Compound & Symmetry & System & Functional & Remark & Calculated E_g [eV] & measured \\
\hline
Al2Se3S2 & Cm & +2% uniaxial strain along [010], other dimensions held & HSE06 & - & 2.76 & - \\
rhombohedral Ag₄Co₃IrTe₈ & R3̄m & - & HSE06 & doubtful & 0.20 & - \\
BiSbTe & Pnma & - & r2SCAN & - & 0.16 & - \\
orthorhombic zirconium titanate & Pmmm & - & LDA & - & 1.77 & ZrTiO4 (alloy, Pbcn): band gap 3.65 eV (diffuse reflectance at room temperature) \\
monoclinic SrCaNi₄F₁₂ & C2/m & -1% biaxial strain in the (001) plane & HSE06 & - & 6.34 & - \\
C10H8N2S2 & P21/c & at 0.5 GPa & GW (G₀W₀@r2SCAN) & - & 4.76 & - \\
Pb2ZnHgTe4 & P2/m & at 4.5 GPa & PBEsol & - & 0.00 & - \\
cubic Ca₆VSO₇ & F4̄3m & - & MS-PBEl & - & 0.00 & - \\
trigonal bismuth(III) telluride & P3̄m1 & +1% biaxial strain in the (0001) plane & HSE06+D3 & - & 1.02 & unstrained Bi2Te3 (R-3m): band gap 0.13 eV (298 K) \\
FeVAs2O8F2 & P-1 & - & HSE06 & - & 2.49 & - \\
monoclinic In₃Al₃As₄P₂ & Cm & at 1.5 GPa & HSE06 & - & 1.78 & - \\
tetragonal ZnBe₄S₂Se₃ & I4̄m2 & - & HSE06 & - & 3.66 & - \\
tetragonal TiRh₄Zn₂Ge & P4/mmm & +2% biaxial strain in the (001) plane & HSE06 & - & 0.00 & - \\
monoclinic CrTa₄NbSi₆ & P2/m & - & HSE06 & - & 0.00 & - \\
rhombohedral Pb₃ZnSTe₃ & R3m & - & HSE06 & - & 1.27 & - \\
tetragonal BaPrAlO₄ & I4mm & - & LDA & - & 0.00 & - \\
ZnLuAlTe4 & I-4 & - & HSE06 & - & 2.55 & - \\
monoclinic PtNi₃Ge₄ & Pm & +4.5% uniaxial strain along [010] & r2SCAN & - & 0.00 & - \\
SnGeSi6 & I-4 & +1.2% biaxial strain in the (100) plane & CAM-B3LYP & - & 3.46 & - \\
rhombohedral HgCd₃STe₃ & R3m & on the lattice of HgZn3STe3 & HSE06 & - & 0.72 & - \\
Pb2Hf2ZrO8 & C2/m & - & HSE06 & - & 4.49 & - \\
tetragonal Cs₂ScBr₅ & P4/mmm & - & HSE12s & - & 4.36 & - \\
monoclinic C₂H₁₂B₂N₂ & P2₁/c & at 4 GPa & r2SCAN+rVV10 & - & 6.59 & - \\
Al3Mo2Cu & P4/mmm & on the lattice of Ti3Mo2Cu & HISS & - & 0.00 & - \\